DFT results

GLLB-SC predicts that Ga<sub>3</sub>AlO<sub>6</sub> (space group R3, rhombohedral) ((0001) biaxial strain, ε = +1.5%) has a calculated energy band gap of 4.93 eV. When Al0.5Ga1.5O3 (alloy, monoclinic beta, C2/m) is measured, the band gap is 5.15 eV (film, XPS energy loss onset).
EAM (force field) predicts that CoPtNi2 (space group C2/m) has an arithmetic mean of the Voigt and Reuss shear moduli of 64.38 GPa, an E<sub>VRH</sub> of 174.4 GPa, a Poisson's ratio (Hill) of 0.355, a longitudinal sound speed in the polycrystalline material of 4.640 km/s, a polycrystalline transverse sound velocity of 2.203 km/s and a θ<sub>D</sub> from elastic constants of 325.7 K.
PBEsol+D3(BJ) predicts that Zn5Ga (space group P-6m2) (remark: doubtful: the k-mesh, or the interpolation on it, may be too coarse) has a density of states within about 0.2 eV of the Fermi energy of 0.272 states/eV per atom.
PBEsol predicts that cubic caesium germanium iodide (space group Pm-3m, cubic) (remark: doubtful: differences from other cells or methods may come from unequal k-meshes, smearings or other settings) has a cell volume per atom of 40.4 Å3/atom. Experimentally, CsGeI3 (R3m) has a volume of 42.79 Å³/atom (293 K, diffraction).